| Compound | Space group | Case | Method | Remark | Highest zone-center phonon frequency [cm-1] | measured |
|---|---|---|---|---|---|---|
| LiMn2GaO4 | I-42m | - | r2SCAN | not the ground state; without LO-TO splitting | 633 | - |
| Co2InMg | No. 225 | - | r2SCAN | without LO-TO splitting | 310 | - |
| Cd3Hg3Se2Te4 | No. 8 | uniaxial [010] strain of -1.2% | PBEsol | without LO-TO splitting | 176 | - |
| InPS3Se | No. 1 | - | PET-OMAD-S+D3(BJ) (machine-learned potential) | without LO-TO splitting | 540 | - |
| Mg2ScSn | No. 123 | under biaxial strain of +2.4% in the (001) plane | HSE06 | without LO-TO splitting | 267 | - |
| Ce2FeKO6 | No. 148 | - | PBEsol | without LO-TO splitting | 569 | - |
| Mo5TaV2 | No. 139 | - | HSE06 | without LO-TO splitting | 335 | - |
| Mg3HgS4 | P-43m | +3% biaxial strain in the (110) plane, other dimensions held | r2SCAN | without LO-TO splitting | 310 | - |
| InRe | No. 191 | in the unit cell of MnIn | r2SCAN | without LO-TO splitting | 213 | - |
| ordered PbS0.125Se0.75Te0.125 | No. 65 | - | PET-OMAD-S (machine-learned potential) | without LO-TO splitting | 168 | - |
| sphalerite TeZn | - | strained +2.25% in shear between [110] and [001] | PBEsol | without LO-TO splitting | 184 | unstrained TeZn (zinc blende, F-43m): highest zone-centre phonon 177 cm⁻¹ (single crystal, 300 K, off-resonance Raman) |
| Cl4SW | No. 2 | - | rVV10 | without LO-TO splitting | 539 | - |
| ScLiGa2 | R-3m | - | PBEsol | without LO-TO splitting | 471 | - |
| MoSi | No. 129 | - | HISS | without LO-TO splitting | 415 | - |
| In2Al2PSb3 | P3m1 | - | r2SCAN | without LO-TO splitting | 408 | - |
| As2BGa | No. 160 | at p = 5 GPa | PBEsol | without LO-TO splitting | 666 | - |
| ordered Cd0.8Mg0.2S0.8Se0.2 | No. 160 | under biaxial strain of +0.8% in the (11-20) plane | PBEsol | without LO-TO splitting | 355 | - |
| RaBi2O6 | P-31m | - | r2SCAN | without LO-TO splitting | 572 | - |
| HfNbO4 | No. 119 | - | PBEsol | without LO-TO splitting | 606 | - |
| Al3Pd2Y | No. 191 | - | r2SCAN | without LO-TO splitting | 457 | - |
| Ba3MgO | Pm-3m | +2% biaxial strain in the (001) plane | LDA | without LO-TO splitting | 201 | - |
| CTi3 | No. 167 | - | MACE-MPA-0 (machine-learned potential) | without LO-TO splitting | 528 | - |
| CdPb5Se6 | No. 12 | - | PET-MAD-S 1.6 (machine-learned potential) | without LO-TO splitting | 147 | - |
| Br2GaI | No. 2 | at p = 8 GPa | rVV10 | without LO-TO splitting | 309 | - |